Calculations on ordered Sc$_{0.5}$In$_{0.5}$N (P3m1, no. 156) with DFT-PBEsol yield an average volume per atom of 14.7 Å^3/atom.
With DFT (r2SCAN), we obtain for WMo$_2$ (I4/mmm, no. 139) an average volume per atom of 15.7 Å^3/atom.
Measurements on NbC (Fm-3m) find a volume of 11.16 Å³/atom (diffraction). With MEAM (force field), we obtain for rocksalt niobium monocarbide (Fm-3m, no. 225) an average volume per atom of 11.9 Å^3/atom.
When B (R-3m) is measured, the volume is 7.32 Å³/atom (diffraction). Calculations on alpha-B (R-3m) with DFT (r2SCAN) yield an average volume per atom of 7.2 Å^3/atom.
With DFT (LDA), we obtain for Ca$_2$As (I4/mmm, no. 139) an average volume per atom of 25.2 Å^3/atom.
In the lab, unstrained NaBr (Fm-3m) shows a volume of 26.64 Å³/atom (diffraction). Calculations on rock-salt NaBr (Fm-3m) (+1% uniaxial strain along [001]) with DFT-PBEsol yield an average volume per atom of 26.0 Å^3/atom.
In the lab, LiBeSb (P63mc) shows a volume of 16.78 Å³/atom (diffraction). With DFT-PBEsol, we obtain for LiBeSb (P4/nmm, no. 129) an average volume per atom of 17.6 Å^3/atom.
Calculations on ordered Sn$_{0.5}$Ge$_{0.25}$Si$_{0.25}$ (P-4m2, no. 115) ([001] axis strained uniaxially by +2%) with RPBE yield an average volume per atom of 30.0 Å^3/atom.
In the lab, unstrained Al (Fm-3m) shows a volume of 16.41 Å³/atom (diffraction). With EAM (force field), we obtain for fcc aluminum (biaxial ε$_∥$ = +0.8%, (111) plane) an average volume per atom of 16.7 Å^3/atom.
Experimentally, SiC (F-43m) at ambient pressure has a volume of 10.35 Å³/atom (diffraction). Calculations on 3C-SiC (F-43m) (at 10 GPa) with DFT-PBEsol yield an average volume per atom of 9.9 Å^3/atom.
In experiments on unstrained CaCN2 (R-3m), the volume is 14.54 Å³/atom (diffraction). With DFT (r2SCAN), we obtain for CaCN2 (R-3m) (-0.8% biaxial strain in the (0001) plane) an average volume per atom of 14.4 Å^3/atom.
In the lab, unstrained AlN (P63mc) shows a volume of 10.43 Å³/atom (diffraction). Calculations on w-aluminum nitride (biaxial ε$_∥$ = -2.25%, (0001) plane) with PET-MAD-S 1.6+D3(BJ) (machine-learned potential) yield an average volume per atom of 10.0 Å^3/atom.
In experiments on KInS2 (C2/c), the volume is 27.91 Å³/atom (diffraction). With DFT-PBEsol, we obtain for KInS$_2$ (R-3m, no. 166) an average volume per atom of 23.5 Å^3/atom.
Calculations on ordered Ge$_{0.75}$Si$_{0.25}$ (P3m1, no. 156) (biaxial ε$_∥$ = -1.5%, (0001) plane) with PBE+D3(BJ) yield an average volume per atom of 21.6 Å^3/atom.
Experimentally, Sr2Si (Pnma) has a volume of 33.35 Å³/atom (diffraction). Calculations on cubic distrontium silicide with DFT (LDA) yield an average volume per atom of 34.6 Å^3/atom.
In experiments on unstrained LiF (Fm-3m), the volume is 8.17 Å³/atom (diffraction). With PET-MAD-S 1.6 (machine-learned potential), we obtain for LiF (Fm-3m) (-2% biaxial strain in the (111) plane) an average volume per atom of 7.8 Å^3/atom.
With DFT-PBEsol, we obtain for In$_2$GaP$_3$ (I-4m2, no. 119) an average volume per atom of 23.5 Å^3/atom.
Calculations on ordered Zr$_{0.5}$Ti$_{0.5}$C (P4/nmm, no. 129) (superlattice, 2/2 stacking) with PET-OMat-S (machine-learned potential) yield an average volume per atom of 11.7 Å^3/atom.
Calculations on HfZrW$_2$N$_4$ (I-4m2, no. 119) with DFT (r2SCAN) yield an average volume per atom of 10.9 Å^3/atom.
With DFT-PBEsol, we obtain for MgCNi$_3$ (Pm-3m, no. 221) (biaxial ε$_∥$ = -3%, (001) plane) an average volume per atom of 10.3 Å^3/atom.
Calculations on InGa$_2$Sb$_3$ (I-4m2, no. 119) with DFT-PBEsol yield an average volume per atom of 30.5 Å^3/atom.
When LiAlSi (F-43m) at ambient pressure is measured, the volume is 17.38 Å³/atom (diffraction). Calculations on LiAlSi (F-43m, no. 216) (at 10 GPa) with rSCAN yield an average volume per atom of 15.3 Å^3/atom.
When unstrained InP (F-43m) is measured, the volume is 25.03 Å³/atom (diffraction). With DFT-PBEsol, we obtain for zincblende indium(III) phosphide ([111] axis strained uniaxially by -1.2%) an average volume per atom of 25.3 Å^3/atom.
When NbPd3 (I4/mmm) is measured, the volume is 14.90 Å³/atom (diffraction). With DFT-PBE, we obtain for D022 NbPd3 (I4/mmm) an average volume per atom of 15.6 Å^3/atom.